First-principles data

1. Ti<sub>2</sub>NbCo<sub>3</sub> (Amm2): DFT (PBEsol) heat of formation 0.05 eV/atom
2. Au<sub>2</sub>AgSb (P4/mmm): SCAN (remark: doubtful) average Fermi velocity 7.138 10⁵ m/s
3. ordered Ga<sub>0.375</sub>Al<sub>0.625</sub>P<sub>0.125</sub>As<sub>0.875</sub> (R3m), under an applied pressure of 4.5 GPa: PET-OMat-S (machine-learned potential) volume 21.9 A^3/atom
4. Fe<sub>2</sub>PtPd<sub>4</sub>Ni<sub>5</sub> (Pm): DFT (PBEsol) electronic DOS in a window of about ±0.4 eV centered on the Fermi energy 1.049 states/eV per atom, spin polarization near the Fermi level -48.42 %, maximum spin magnetic moment on a single atom 3.029 μ_B
5. Ti<sub>8</sub>N (P4<sub>2</sub>/mnm): hybrid DFT (HSE06) volume 15.7 A^3/atom
6. CuAgIrBr<sub>6</sub> (R3), (0001) biaxial strain, ε = +1.2%: HSE06+D3(BJ) net spin moment 0.11 μ_B/atom
7. ZnSeO<sub>4</sub> (I4<sub>1</sub>/a): r2SCAN+D4 computed energy band gap 2.80 eV
8. Al<sub>2</sub>TeS<sub>4</sub> (C2/m): rev-vdW-DF2 heat of formation -0.85 eV/atom
9. δ-WN: optB88-vdW volume 10.5 A^3/atom; vs measured: volume 10.23 Å³/atom (diffraction)
10. Co<sub>3</sub>CuAl<sub>3</sub> (R3m), [0001] axis strained uniaxially by +1.5%: GAM net spin moment 0.59 μ_B/atom
11. Al<sub>4</sub>B<sub>3</sub>P<sub>7</sub> (Imm2): DFT (PBEsol) electron effective mass m* 0.36 m_0
12. C6H8O5 (P2/c), at 2 GPa: DFT-LDA computed minimum direct energy gap 3.196 eV
13. Sc3Ni2Cu (P-3m1), -1.6% biaxial strain in the (0001) plane: DFT (PBEsol) volume 15.4 A^3/atom
14. SrPbTeO<sub>6</sub> (P312): DFT (PBEsol) electron effective mass m* 0.40 m_0
15. MoCoPt<sub>6</sub> (P4/mmm): r2SCAN-L (remark: not the ground state) electronic DOS in a window of about ±0.4 eV centered on the Fermi energy 1.061 states/eV per atom, maximum spin magnetic moment on a single atom 2.021 μ_B
16. Mn<sub>2</sub>Ge (P6<sub>3</sub>/mmc), in the ferromagnetic phase: HSE12s electronic DOS in a window of about ±0.4 eV centered on the Fermi energy 0.396 states/eV per atom, spin polarization near the Fermi level -46.14 %, maximum spin magnetic moment on a single atom 3.749 μ_B
17. Y<sub>2</sub>Cu<sub>2</sub>O<sub>5</sub> (P4<sub>2</sub>/m): DFT (PBEsol) volume 11.6 A^3/atom; vs measured: Y2Cu2O5 (Pna21): volume 13.14 Å³/atom (diffraction)
18. Nb<sub>15</sub>Co (Cmmm), +1.6% [010] uniaxial strain, lateral dimensions fixed: DFT (PBEsol) electronic DOS in a window of about ±0.4 eV centered on the Fermi energy 1.178 states/eV per atom, strain energy 3.250 meV/atom, uniaxial normal stress (compression negative) 3.654 GPa
19. HfWO4 (P4/nmm): PET-OMat-S (machine-learned potential) compression modulus 249 GPa
20. Ir<sub>4</sub>Ag<sub>3</sub> (I4/mmm): DFT (r2SCAN) volume 15.5 A^3/atom
21. orthorhombic C6H18AlCl3N2 (No. 62): B1WC computed minimum direct energy gap 7.377 eV
22. Ta<sub>5</sub>VRhSb (Pmm2): DFT (r2SCAN) unit-cell edge length a 5.157 Å, lattice parameter b 5.215 Å, c-axis lattice parameter 5.132 Å, D<sub>calc</sub> 14.20 g/cc, mean nearest-neighbour distance 2.613 Å
23. ordered AgCNTe<sub>0.75</sub>S<sub>0.25</sub> (Pm), (001) biaxial strain, ε = +4.5%: hybrid DFT (HSE06) computed minimum direct energy gap 2.662 eV, median photon energy hν for optical transitions 6.394 eV
24. MnNiF<sub>6</sub> (R-3): DFT (r2SCAN) (remark: without LO-TO splitting) highest Γ-point phonon frequency 601 cm^-1
25. Zr<sub>2</sub>FeCo (P4/mmm): MACE-MPA-0 (machine-learned potential) volume 16.1 A^3/atom
26. Y<sub>3</sub>Cu<sub>3</sub>AlIn<sub>2</sub> (Amm2), ordered Amm2 structure with 67% unlike-atom pairs: DFT (r2SCAN) electronic DOS in a window of about ±0.4 eV centered on the Fermi energy 0.481 states/eV per atom
27. TiSSe (C2), C2 configuration: DFT-LDA (remark: doubtful: it includes the strain energy of another functional's geometry) relative energy E<sub>rel</sub> (reference: I212121 ordering) 0.070 meV/atom
28. ordered In<sub>0.5</sub>Al<sub>0.5</sub>As<sub>0.25</sub>Sb<sub>0.75</sub> (Fmm2): DFT (r2SCAN) volume 30.4 A^3/atom
29. NbW<sub>2</sub>S<sub>3</sub>Te<sub>3</sub> (Cm), (100) biaxial strain, ε = -1.2%: rVV10 volume 23.2 A^3/atom
30. ordered CdAl<sub>1.5</sub>Ga<sub>0.5</sub>Se<sub>4</sub> (C2): hybrid DFT (HSE06) computed minimum direct energy gap 2.950 eV, hole effective mass m<sub>h</sub>* harmonically averaged over directions 0.467 m_0
31. UPt<sub>4</sub>Sn (F-43m): MACE-MPA-0 (machine-learned potential) volume 18.5 A^3/atom
32. Hf<sub>2</sub>CrZn (P4/mmm), using the Ti<sub>2</sub>CrZn cell parameters: DFT (r2SCAN) electronic DOS in a window of about ±0.2 eV centered on the Fermi energy 0.852 states/eV per atom, average Fermi velocity 3.577 10⁵ m/s, Hill shear modulus 70.03 GPa, modulus of elasticity (Hill average) 191.2 GPa, second-order elastic constant C<sub>11</sub> 342.0 GPa, second-order elastic constant C<sub>12</sub> 203.0 GPa